First-principles data

When rhombohedral Ni5CuSb2 (space group R3m) (R3m atomic arrangement with 25% mixed pairs) is calculated with MACE-MPA-0 (machine-learned potential), the energy relative to the R-3m order with 100% unlike pairs is 64.12 meV/atom.

When rhombohedral Y4PdAu2Zn (space group R-3m) (uniaxial strain ε = -2% along [11-20]) is calculated with HISS, the density of states within about 0.2 eV of the Fermi level is 0.423 states/eV per atom.

We ran PET-OMat-S (machine-learned potential) on orthorhombic RuPt2NiAl4 (space group Cmmm) and found that its lowest optical phonon at the zone centre (negative if imaginary) is 74.20 cm⁻¹.

We ran PET-OMat-S (machine-learned potential) on rhombohedral TiV2NiSi2 (space group R-3m) (ε_biax = -4.5% in the (0001) plane, all other strains zero) and found that its energy relative to the unstrained cell is 55.44 meV/atom and its mean in-plane stress, positive in tension is -14.29 GPa.

We ran LDA on tetragonal SrMnSb2 (space group P4/nmm) and found that its largest spin moment on one atom is 3.306 μB. When SrMnSb2 (orthorhombic Pnma) is measured, the ordered moment is 3.8 μB (for Mn, neutron diffraction).

We ran HISS on Ta3CrAl2C2 (space group P3m1) and found that its volume is 13 Å³/atom.

We ran DD-RSH-CAM on trigonal ScTlSe2O8 (space group P-3m1) and found that its calculated smallest direct gap is 7.281 eV and its median energy of the optical transitions is 12.20 eV.

We ran rev-vdW-DF2 on Sn3Si5C8 (space group P3m1) and found that its density is 4.707 g/cm³, its mean distance to the nearest neighbour is 1.897 Å, its lattice constant a is 3.003 Å, its lattice constant c is 26.77 Å and its mean distance from the Sn site to its first shell of neighbours is 2.307 Å.

When SnPt3S8 (space group C2/m) (+1.2% biaxial strain in the (100) plane) is calculated with r2SCAN+rVV10, the volume is 20 Å³/atom.

When GdScSi (space group I4/mmm) (+3% biaxial strain in the (001) plane) is calculated with MACE-MPA-0 (machine-learned potential), the volume is 24 Å³/atom.

When cubic Yb3PbC (space group Pm-3m) is calculated with PBEsol (remark: doubtful: two programs disagree under PBEsol), the volume is 23 Å³/atom.

We ran SevenNet-0 (machine-learned potential) on tetragonal YbPd2Pt (space group P4/mmm) (biaxial ε∥ = +0.8%, (001) plane) and found that its volume is 17 Å³/atom.

We ran PBEsol on rhombohedral Ru3Sn4 (space group R-3m) and found that its lowest optical phonon at the zone centre (negative if imaginary) is 86.50 cm⁻¹.

We ran rev-vdW-DF2 on TiSn3S7Te (space group P3m1) and found that its density of states within about 0.4 eV of the Fermi level is 0.358 states/eV per atom.

We ran mBJ on cubic Rb2PdH6 (space group Fm-3m) (biaxial ε∥ = -0.5%, (001) plane) (remark: doubtful) and found that its electron effective mass is 1.11 m_e.

When rutile IrO2 ([100], [001] shear strain component = +2.25%) is calculated with vdW-DF-C09, the calculated band gap is 0.0 eV. In experiments on unstrained IrO2 (rutile, P42/mnm), the band gap is 0 eV (metallic, no gap).

When FeTl12 (space group Im-3) is calculated with r²SCAN, the density is 11.20 g/cm³, the mean distance to the nearest neighbour is 3.228 Å, the lattice constant a is 9.060 Å and the mean distance from the Tl site to its 11 nearest neighbours is 3.383 Å.

We ran N12 on tetragonal LaCoGeN (space group P4/nmm) and found that its density of states within about 0.2 eV of the Fermi level is 0.508 states/eV per atom.

We ran PBEsol on rhombohedral Rh3In4 (space group R-3m) and found that its formation energy is -0.4 eV/atom.

We ran optPBE-vdW on NiPt3 (space group P4/nmm) (remark: doubtful: it includes the strain energy of another functional's geometry) and found that its formation energy is 0.0 eV/atom.

We ran rev-vdW-DF2 on trippkeite (CuAs2O4) (ε_biax = +1.5% in the (110) plane, all other strains zero) (remark: doubtful) and found that its electron effective mass is 2.50 m_e.

We ran rMS-RPBEl on rhombohedral Ge3S5Se (space group R3) (remark: doubtful: it includes the strain energy of another functional's geometry) and found that its formation energy is -0.1 eV/atom.

We ran SevenNet-0 (machine-learned potential) on MoRh6Sn (space group P4/mmm) (+2% biaxial strain in the (001) plane, other dimensions held) and found that its energy relative to the unstrained cell is 18.34 meV/atom and its mean in-plane stress, positive in tension is 9.325 GPa.

We ran PBEsol on tetragonal FeTi2Ga2 (space group P4/mbm) (biaxial ε∥ = -3%, (001) plane) and found that its volume is 14 Å³/atom.